DFT results

Task: estimate the SCAN result for Ba2YCu4O8 [Cmmm].
Answer: mean atomic volume 13.4 Å^3/atom
Experimentally, it has a volume of 13.47 Å³/atom (diffraction).

Task: estimate the LAK result for α-Mn3O4.
Answer: formation enthalpy -2.18 eV per atom
When Mn3O4 (I41/amd) is measured, the formation enthalpy is -1386.6 kJ/mol, or -2.053 eV/atom (298 K).

Q: What does AM05 give for Ti2AlC MAX phase [P6_3/mmc]?
A: The effective isotropic shear modulus μ is 121 GPa, the isotropic Young's modulus is 285 GPa, the Poisson's ratio of a randomly oriented polycrystal is 0.176, the C11 is 323 GPa, the C12 is 67.2 GPa and the C13 is 64.6 GPa.
In the lab, it shows a shear modulus of 118 GPa (polycrystal, ultrasonic speeds of sound), a Young's modulus of 277.6 GPa (300 K, resonant ultrasound spectroscopy) and a Poisson's ratio of 0.169 (300 K, resonant ultrasound spectroscopy).

Task: estimate the BEEF-vdW, with its ensemble's spread result for MgAl2O4 spinel [Fd-3m].
Answer: formation enthalpy -3.00 eV per atom
Experimentally, it has a formation enthalpy of -3.4208 eV/atom (298 K).

Q: What does HSEsol give for alpha-Na2MoO4?
A: The electronic contribution to the dielectric constant is 2.75.

Task: estimate the r²SCANh result for Ce15B8N25 [R-3c].
Answer: calculated band gap 0.26 eV

Task: estimate the PBE0 result for Ba2In2Se5 [Pbca] (geometry optimized at the r²SCAN+rVV10 level).
Answer: calculated minimum vertical gap between the valence and conduction bands 3.02 eV

Task: estimate the rev-vdW-DF2 result for Cr2GeC MAX phase.
Answer: formation enthalpy -0.12 eV per atom

Q: What does rVV10 give for ZrS3 [P2_1/m]?
A: The mean atomic volume is 21.4 Å^3/atom.

Task: estimate the MS2 result for wulfenite (PbMoO4).
Answer: mean atomic volume 14.8 Å^3/atom
In the lab, PbMoO4 (I41/a) shows a volume of 14.90 Å³/atom (diffraction).

Q: What does vdW-DF2 give for Sr(NO3)2 [Pa-3]?
A: The bulk modulus B0 is 34 GPa.
When it is measured, the bulk modulus is 33.7 GPa (at 293 K).

Q: What does vdW-DF3-opt2 give for CeTe3 [Cmcm]?
A: The formation enthalpy is -0.99 eV per atom.